Calculations on a Sr(K) center in CrKNa2O4 (I-42m, #121) (substitution level 1/4) with GGA-PBEsol yield a ΔE_sub of -1.49 eV.

Calculations on the (110) surface plane of AlPtRuZn (F-43m, #216) (12.7 Å thin film) with rev-vdW-DF2 yield a calculated band-gap energy of 0.00 eV.

With HISS, we obtain for the (11-20) surface plane of AlInPSb (P3m1, #156) (8.5 Å thin film) an ionization potential of 5.52 eV.

Calculations on a Rb(Cs) center (14-fold site) in Cs3H5Pt (P4/mbm, #127) (substitution level 1/12) with GGA-PBEsol yield a calculated width of the largest electronic gap close to EF of 1.844 eV and a calculated gap between the highest occupied and lowest unoccupied levels of 1.844 eV.

With GGA-PBEsol, we obtain for the (100) surface plane of Sb2Sr2Zn (Cmc2_1, #36) (4.6 Å thin film) an ionization potential of 2.90 eV.

With r²SCAN, we obtain for Sn substituting for Bi (site 2 of 2) in CaBi2ZrO6 (R3) (1 in 8) a ΔE_sub of 0.57 eV.

With GGA-PBEsol, we obtain for the (110) surface plane of MnMoV2 (F-43m, #216) (10.4 Å thin film) a density of electronic states g(E) within roughly 0.2 eV on either side of the Fermi level of 0.997 states/eV per atom.

With GGA-PBEsol, we obtain for a neutral V(Br) center (2-fold site) in Br6CsIn2La (R3, #146) (30-atom simulation cell, with respect to the elemental phases) a formation enthalpy of 3.47 eV.

Calculations on HfTiSn (P-62m) with r²SCAN yield a density of electronic states g(E) within roughly 0.4 eV on either side of the Fermi level of 0.622 states/eV per atom.

Calculations on the (010) surface plane of lithium aluminum selenide (Pna2_1, #33) (12.4 Å thin film) with r²SCAN yield a calculated minimum direct band gap of 3.530 eV. In experiments on bulk LiAlSe2 (Pna21), the band gap is 3.6 eV (powder, optical band gap).

With r²SCAN, we obtain for a Pd(Pt) center in AlPt2 (Fm-3m, #225) (substitution level 1/16) a density of electronic states g(E) within roughly 0.4 eV on either side of the Fermi level of 0.278 states/eV per atom.

With SevenNet-l3i5 (machine-learned potential), we obtain for a neutral F vacancy (site 2 of 5) in BaAgF5 (P-1) (28-atom cell, from the pure elements) a formation enthalpy of 1.66 eV.

With r²SCAN, we obtain for Nb2C (Pnma) an a-axis length of 10.97 Å, a lattice parameter b of 3.095 Å and a c of 4.977 Å.

With PET-OMat-S (machine-learned potential), we obtain for AgBaTe3Y (Cmcm, #63) a formation energy of -1.27 eV per atom.

Calculations on ordered Sc2Te1.5Se1.5 (C2, #5) with SevenNet-l3i5+D3(BJ) (machine-learned potential) yield an aggregate shear-wave velocity VS of 2.022 km/s and a ΘD (elastic) of 227.5 K.

Calculations on a Bi(Sn) center in Sb2SnTe4 (R-3m, #166) (substitution level 1/4) with r²SCAN (remark: doubtful: it includes the strain energy of another functional's geometry) yield a ΔE_sub of 0.66 eV.